rev-vdW-DF2 gives W₃VS₃Se₅ (P3m1) a calculated band gap of 0.00 eV.
B3PW91 predicts that RbH3Cu2S2O10 (C2/m) (remark: not the ground state) has a calculated band gap of 3.68 eV.
HSE06 predicts that Hg₄Zn₂Se₅Te (P3m1) has a calculated band gap of 0.00 eV.
evGW@r2SCAN predicts that barium zirconate (I4/mcm) (strained +6.75% in shear between [100] and [001]) has a calculated band gap of 5.20 eV. In experiments on unstrained BaZrO3 (Pm-3m), the band gap is 4.93 eV (powder, diffuse reflectance).
HSE06 gives Ba₆Re₂N₆O (R3̄) (under biaxial strain of +0.8% in the (0001) plane) a calculated band gap of 0.00 eV.
HISS+SOC gives La₂Pd₂AlInGa₄ (Pmm2) a calculated band gap of 0.00 eV.
HSE06 gives SrSe₄ (C2/c) a calculated band gap of 1.06 eV.
PBEsol gives Ni₇Ga₃ (C2/m) a calculated band gap of 0.00 eV.
HSE06+D3 gives As₂SSe₂ (R3̄m) (-1.2% strain applied along the [112̄0] axis) a calculated band gap of 0.96 eV. Experiment gives unstrained As2SSe2 (amorphous) an optical gap of 1.94 eV.
HLE17 predicts that SrPdNiAl₅ (Imm2) has a calculated band gap of 0.00 eV.
mBEEF gives molybdenum sesquisulfide (P2₁/m) ((001) biaxial strain, ε∥ = +2.25%, ε⊥ = 0) a calculated band gap of 0.00 eV.
r²SCAN gives Li₂BaAsP (I4mm) a calculated band gap of 0.53 eV.
TM predicts that B₄PNSb₂ (Pmm2) has a calculated band gap of 0.00 eV.
HSE06 predicts that LuSnO (P4/nmm) (using the GdSnO cell parameters) has a calculated band gap of 0.00 eV.
HSE06 gives Cs₂TaOBr₅ (I4mm) a calculated band gap of 3.15 eV.
PBEsol gives Y4HfGe3O14 (R-3m) a calculated band gap of 3.30 eV.
HSE06+D3 predicts that C₂H₄N₂Te₂ (P2₁/c) has a calculated band gap of 1.75 eV.
HSE06 predicts that Mg2TeO5 (C2/c) has a calculated band gap of 4.39 eV.
r2SCAN+D3(BJ) predicts that tetragonal CaTiO3 (I4/mcm) (+0.75% uniaxial strain along [110]) has a calculated band gap of 2.75 eV. In the lab, unstrained CaTiO3 (Pnma) shows a band gap of 3.6 eV (approximate).
non-SCC DFTB+LJ (tight binding) gives C₁₆H₈N₂ (P1̄) a calculated band gap of 2.17 eV.
PBEsol predicts that BaSrRhH₅ (Imm2) (+1.2% strain applied along the [100] axis) has a calculated band gap of 0.44 eV.
OFR2 gives TaWN (P4/nmm) a calculated band gap of 0.00 eV.
HSE06 predicts that LiNbFeSn (F4̄3m) ((001) biaxial strain, ε∥ = +1%, ε⊥ = 0) has a calculated band gap of 1.20 eV.
HSE06@PBE predicts that NaCaHfNbO6 (F-43m) has a calculated band gap of 4.44 eV.
HSE03 predicts that MnFe8Ni3 (Pmmm) (at 7.5 GPa) has a calculated band gap of 0.00 eV.
HISS predicts that Nb₄Mn₄Ni₄Al₃Ga (P4̄3m) has a calculated band gap of 0.00 eV.
WC gives VCoNiSi₃ (R3m) ([11̄00] axis strained by +2.25%, remaining dimensions unchanged) a calculated band gap of 0.00 eV.
HSE06+D3 gives Ti₂I₅Br (Amm2) ((001) biaxial strain, ε∥ = +3%, ε⊥ = 0) a calculated band gap of 1.62 eV.
MS2 predicts that a nanosheet of Ga₄TeSeS₂ (uniaxially strained by +1.5% along a shortest lattice vector, transverse dimensions unchanged) has a calculated band gap of 1.86 eV.
TASK predicts that lead molybdate (I4₁/a) (16 GPa) has a calculated band gap of 2.38 eV.
TASK predicts that ZnInGaSe₃Te (P1) (+1.2% strain applied along the [100] axis) has a calculated band gap of 2.26 eV.
HSE06 gives NbMo₂SiC₄ (P3m1) (P3m1 ordering, 30% unlike pairs) a calculated band gap of 0.00 eV.